Calculated properties

| compound | space group | case | functional | remark | result | expt. |
|---|---|---|---|---|---|---|
| GeHfO₄ | Cmmm | - | PBEsol | - | theoretical density 7.983 g/cc; mean distance to the closest neighbouring atom 1.937 Å; length of lattice vector a 6.500 Å; unit-cell edge length b 6.627 Å; c-axis lattice parameter 3.043 Å; average distance from the Hf site to its 6 nearest neighbors 2.056 Å | - |
| SnGe7 | P3m1 | +3% biaxial strain in the (0001) plane, other dimensions held | PBEsol | - | mean distance to the closest neighbouring atom 2.509 Å; distance from germanium to the closest atom in its first coordination shell 2.466 Å; longest center-to-vertex distance in the Ge coordination polyhedron 2.684 Å | - |
| CsLaNi₄As₄ | C2/m | - | MACE-MPA-0 (machine-learned potential) | - | G_VRH 22.65 GPa; E_Hill 61.02 GPa; Voigt-Reuss-Hill Poisson ratio ν_VRH 0.347; polycrystalline P-wave velocity 3.778 km/s; polycrystalline transverse sound velocity 1.828 km/s; elastic Debye temperature θD 226.3 K | - |
| Bi₃CoO₆ | P1 | - | PBE+U | - | E_f -1.46 eV per atom | - |
| HfNF | F4̄3m | - | PBEsol | - | volume per atom 11.2 Å^3/atom | - |
| B₂NP | R3m | +1.5% biaxial strain in the (0001) plane | PET-OMAD-S (machine-learned potential) | - | elastic strain energy 5.394 meV atom⁻¹; half-trace of the in-plane stress tensor (compression negative) 6.541 GPa | - |
| monoclinic zirconium dioxide | - | +3.6% shear strain between [010] and [001] | PBEsol | doubtful: the differences between the cells may be largely numerical noise or rounding | effective mass of electrons 1.65 m0 | - |
| Ge3Si3N8 | Cc | at 10 GPa | LDA | - | calculated min. direct gap 3.990 eV | - |
| InGaO₃ | Cm | -1.5% uniaxial strain along [010] | PBEsol | - | length of lattice vector a 12.25 Å; unit-cell edge length b 3.132 Å; c-axis lattice parameter 6.451 Å; theoretical density 6.492 g/cc; mean distance to the closest neighbouring atom 1.952 Å; distance from gallium to the closest atom in its first coordination shell 1.864 Å | - |
| alpha-germanium telluride | - | +0.8% biaxial strain in the (11-20) plane | r2SCAN | without LO-TO splitting | ω_max(Γ) 159 1/cm | unstrained GeTe (rhombohedral ferroelectric, R3m): highest zone-centre phonon 127 cm⁻¹ (Raman scattering) |
| In5PAs4 | R3m | - | r2SCAN | doubtful: it includes the strain energy of another functional's geometry | E_f -0.38 eV per atom | - |
| ω-tantalum | - | - | PBEsol | without LO-TO splitting | ω_max(Γ) 157 1/cm | - |
| SnGe2Si3N8 | C2/m | - | PBEsol | without LO-TO splitting | ω_max(Γ) 860 1/cm | - |
| sodium magnesium fluoride (NaMgF₃) | Pnma | +2.25% biaxial strain in the (001) plane | r2SCAN | - | length of lattice vector a 5.602 Å; unit-cell edge length b 7.792 Å; c-axis lattice parameter 5.233 Å; theoretical density 3.032 g/cc; mean distance to the closest neighbouring atom 2.050 Å; distance from magnesium to the closest atom in its first coordination shell 1.984 Å | NaMgF3 (Pnma): a = 5.489, b = 7.669, c = 5.362 Å (300 K, diffraction, on the paper's own axes); unstrained NaMgF3 (neighborite, Pnma): density 3.058 g/cm³ (X-ray density) |
| Na₂Br₃ | R3̄c | - | r2SCAN | doubtful: it includes the strain energy of another functional's geometry | E_f -1.32 eV per atom | - |
| FeRu | P4/mmm | - | SevenNet-l3i5 (machine-learned potential) | - | lowest zone-center optical phonon frequency (negative if imaginary) 105.7 1/cm | - |
| ordered Hg₀.₅Zn₀.₅Se₀.₅Te₀.₅ | R3m | +2% uniaxial strain along [11-20] | vdW-DF-cx | - | volume per atom 29.5 Å^3/atom | - |
| orthorhombic SiSe2 | Ibam | +1% biaxial strain in the (100) plane, other dimensions held | LDA | - | reciprocal of the direction-averaged inverse hole effective mass 1.134 m0; elastic strain energy 1.095 meV atom⁻¹; half-trace of the in-plane stress tensor (compression negative) 0.654 GPa | - |
| Y₂NiO₄ | I4/mmm | - | LDA | - | magnetic moment 0.08 μ_B/atom | - |
| GaAl₂BN₄ | Cm | - | MACE-MPA-0 (machine-learned potential) | without LO-TO splitting | ω_max(Γ) 880 1/cm | - |
| lead(II) fluoride (PbF₂) | Fm3̄m | -1.2% biaxial strain in the (001) plane | PBE | doubtful | reciprocal of the direction-averaged inverse hole effective mass 4.502 m0 | - |
| VNi₃Si₈ | Cmmm | - | PET-OMat-S (machine-learned potential) | without LO-TO splitting | ω_max(Γ) 415 1/cm | - |
| Sc₂GaN₃ | P3̄m1 | - | PBE | - | effective mass of electrons 0.39 m0 | - |
| BaAl2TiO6 | P4/mmm | - | rigid-ion Morse (force field) | - | stiffness matrix element C11 176.0 GPa; stiffness matrix element C12 243.9 GPa; stiffness matrix element C13 128.2 GPa; stiffness matrix element C33 298.9 GPa; stiffness matrix element C44 6.05 GPa | - |
| MoRe₃S₄Te₄ | R3m | - | r2SCAN | - | electronic density of states near the Fermi level (within about 0.4 eV) 0.252 states/eV per atom | - |
| indium monotelluride (InTe) | P6₃/mmc | at 1.5 GPa | PBE+D3(BJ) | - | volume per atom 33.6 Å^3/atom | InTe (Fm-3m) at ambient pressure: volume 29.22 Å³/atom (diffraction) |
| In2AlP3 | P3m1 | on the lattice of In2AlAs3 | r2SCAN | - | mean distance to the closest neighbouring atom 2.538 Å; average distance from the P site to its 4 nearest neighbors 2.584 Å | - |
| spinel tin nitride | Fd3̄m | - | PBE | - | length of lattice vector a 9.142 Å; theoretical density 7.167 g/cc; mean distance to the closest neighbouring atom 2.147 Å; shortest Sn nearest-neighbor distance 2.123 Å | a = 9.037 Å (γ, spinel), density 7.42 g/cm³ (γ, spinel) |
| HfZrTiSe6 | - | sheet, +0.75% biaxial strain in its plane | WC | - | elastic strain energy 0.607 meV atom⁻¹; mean normal membrane stress (tension positive) 0.606 N/m | - |
| HfTeO4 | Cmmm | - | r2SCAN | doubtful: it includes the strain energy of another functional's geometry | E_f -2.23 eV per atom | - |
| ScSbSeTe2 | R3m | - | PBE+D3(BJ) | - | volume per atom 27.7 Å^3/atom | - |
| In₃Al₃PAs₅ | P3m1 | - | PET-OMAD-S (machine-learned potential) | - | stiffness matrix element C44 25.27 GPa; Voigt-Reuss-Hill Poisson ratio ν_VRH 0.296; calculated Vickers hardness (empirical relation) 4.381 GPa; polycrystalline P-wave velocity 4.670 km/s; polycrystalline transverse sound velocity 2.513 km/s; elastic Debye temperature θD 285.6 K | - |